DFT results

Compound  Symmetry  System  measured  Method  Remark  Calculated smallest direct gap [eV]
Cd1 Mg1 O4 Sn2  Pm  -  -  PBE0@PBE  -  2.413
CsTlHBr  P4mm  -  -  DFT (r2SCAN)  -  2.140
Hg1 Mg3 S1 Te3  Pmm2  -  -  PBE0+D3(BJ)-ATM  -  2.624
antimony(III) sulfide  R3̄m  -  Sb2S3 (Pnma): smallest direct gap 1.72 eV (single crystal, optical absorption)  PBE0  -  1.103
Se5 Te3 W4  Cm  (100) biaxial strain, ε = +1.6%  -  rVV10  -  0.740
Ag4 O5 Te1  P1̄  (010) biaxial strain, ε = +2%  -  PBEsol0  -  1.749
2H-zinc(II) sulfide  -  -  band gap 3.91 eV (2H, 2 K, gap at Gamma)  DFT (LDA)  -  2.193
As1 Au1 Cl6 Cs2  Fm3̄m  -  -  DFT-PBE  doubtful: the gap is so narrow that the bands may be crossed or inverted  1.468
spinel disodium tungstate  -  -4.5% uniaxial strain parallel to [111]  -  DFT-PBEsol  -  4.979
indium monosulfide  R3m  -  InS (orthorhombic, Pnnm): smallest direct gap 2.58 eV (single crystal, 10 K, optical absorption)  HSE06+D4  -  1.553
Li2 O2 Pb1  P2₁2₁2₁  -  -  HSE06@PBE  -  2.904
Al1 As3 Ga1 In1  P3m1  -  -  GW (G₀W₀@PBE)  -  0.627
yttrium(III) iodide  P3̄1m  -  -  hybrid DFT (HSE06)  -  3.720
Ag2SiTe3  Cc  on the lattice of Ag2GeTe3  -  DFT-PBE  -  0.258
Ba1 Ca1 O6 Sn2  P4/mmm  -  -  DFT-PBE  -  0.904
P1 Pb1 Se3  P2₁/c  -  -  r2SCANh  doubtful: the k-points may have missed a band edge, or a crossing of bands  2.674
Mg1 O2 Zn1  R3̄m  -  Mg1 O2 Zn1 (alloy, P63mc): band gap 4.5 eV (film)  HSE06@PBE  -  4.555
Cd1 Ge1 H2 O4  Pm  (001) biaxial strain, ε = -0.5%  -  DFT-PBEsol  -  1.432
AlInO3  R-3c  on the lattice of ScInO3  -  DFT (r2SCAN)  -  1.705
As2 Nb1 O8 Ta1  Pm  -  -  HSE06@PBE  -  3.430
wurtzite zinc(II) selenide  -  (0001) biaxial strain, ε = +1%  unstrained ZnSe (wurtzite, P63mc): band gap 2.8 eV  DFT-PBE  -  1.157
zinc-blende GaSb  F-43m  -  band gap 0.7 eV (zincblende, 300 K)  PBE0  -  1.475
C6 Si5 Zr1  P3m1  -  -  DFT (LDA)  -  0.884
Mg2 S1 Te1  P3m1  -  -  HSE06+D3(BJ)  -  2.350